| Formula | Space group | Case | Method | Remark | Result | experiment |
|---|---|---|---|---|---|---|
| Ca2Rh3Sb | R-3m | on the lattice of Ca2Rh3As | DFT-HSE06 | - | density of states within about 0.2 eV of the Fermi level 0.382 states/eV per atom | - |
| ordered SnS1.5Te0.5 | P-3m1 | -0.5% biaxial strain in the (0001) plane | SevenNet-0+D3(BJ) (machine-learned potential) | - | volume 23.8 Å³ per atom | - |
| ordered Mg0.2Cd0.8S | R3m | -3.6% biaxial strain in the (11-20) plane | vdW-DF2 | - | energy relative to the unstrained cell 17.45 meV/atom; mean in-plane stress, positive in tension -2.729 GPa | - |
| Mo3WO8 | Pm-3m | - | HISS | doubtful: the cells may be in different spin or electronic states, so their differences needn't come from the stated change | magnetic moment 0.33 μB per atom | - |
| Sc2HfNbGe2 | P-4m2 | - | LAK | - | density of states within about 0.2 eV of the Fermi level 0.632 states/eV per atom | - |
| Cd2Zn2S3Se | Amm2 | - | DFT-r2SCAN | - | lowest optical phonon at the zone centre (negative if imaginary) 41.30 cm⁻¹; mean lattice thermal conductivity at 300 K 8.923 W/(m K); mean lattice thermal conductivity at 300 K with a single isotope of each element 9.222 W/(m K) | - |
| CdHg3SSe3 | Pm | - | DFT-PBEsol | - | transverse speed of sound in a polycrystal 1.393 km/s; elastic Debye temperature 154.6 K | - |
| alpha-quartz SiO2 | P3221 | at 8 GPa | DFT-r2SCAN | - | lowest optical phonon at the zone centre (negative if imaginary) 154.1 cm⁻¹; mean lattice thermal conductivity at 300 K 14.77 W/(m K); lattice thermal conductivity across the c axis at 300 K 10.10 W/(m K); lattice thermal conductivity along the c axis at 300 K 24.12 W/(m K); mean lattice thermal conductivity at 300 K with a single isotope of each element 14.83 W/(m K) | SiO2 (P3221): thermal conductivity 6.2 W/(m K) (in the basal plane, at room temperature, by beam-offset frequency-domain thermoreflectance, on a single crystal); SiO2 (quartz, P3121) at ambient pressure: thermal conductivity 9 W/(m K); SiO2 (α-quartz, P3121) at ambient pressure: thermal conductivity 10.4 W/(m K) (single crystal, along c, 300 K) |
| Na2CuPS4 | I-4 | - | DFT-r2SCAN | doubtful | hole mass (harmonic mean over directions) 1.816 m_e | - |
| YMgB4 | P6/mmm | 1 + 1 superlattice | MS-PBEl | - | density of states within about 0.4 eV of the Fermi level 0.269 states/eV per atom | - |
| COS | R3m | at 4.5 GPa | rVV10 | - | volume 15.9 Å³ per atom | - |
| La2PtAu | R3m | - | DFT (LDA) | - | density of states within about 0.2 eV of the Fermi level 0.618 states/eV per atom; mean Fermi velocity 3.456 10⁵ m/s | - |
| Mg2B2C | C2/m | - | HSEsol | - | computed band gap 0.00 eV | - |
| Al2RuPd | Fm-3m | on the lattice of Hf2RuPd | DFT-r2SCAN | - | computed band gap 0.00 eV | - |
| La2PtPd | Fm-3m | - | OFR2 | - | density of states within about 0.2 eV of the Fermi level 0.783 states/eV per atom; mean Fermi velocity 5.221 10⁵ m/s | - |
| VPt | Pm-3m | on the lattice of VRu | PBEsol+DMFT | - | largest lasting moment of a d shell in the paramagnet 1.107 μB; largest instantaneous moment of a d shell 2.159 μB; mass enhancement of the quasiparticles 1.880 | - |
| Ta8In | I4/mmm | - | AM05 | - | density of states within about 0.2 eV of the Fermi level 0.984 states/eV per atom | - |
| Al4S4IClBr2 | P1 | - | PET-OMat-S+D3(BJ) (machine-learned potential) | - | bulk modulus 13 GPa | - |
| Hf2TiZrN4 | P2/m | on the lattice of Hf2TiNbN4 | r2SCAN+SOC | - | density of states within about 0.2 eV of the Fermi level 0.340 states/eV per atom | - |
| CaZnTe2 | P-31m | - | HSE12 | - | highest zone-centre vibration of the computed cell 233.6 cm⁻¹ | - |
| TiPtSTe3 | Pm | - | HSE06+D3(BJ) | without LO-TO splitting | highest zone-center phonon 362 cm⁻¹ | - |
| Nb7Ir | I4/mmm | - | DFT-r2SCAN | - | lowest optical phonon at the zone centre (negative if imaginary) 114.9 cm⁻¹ | - |
| ZnVO3 | Cmcm | - | GW (G₀W₀@r2SCAN) | - | computed band gap 3.10 eV | - |
| ZrAuCuSn | Pmmm | - | DFT-r2SCAN | - | volume 18.4 Å³ per atom | - |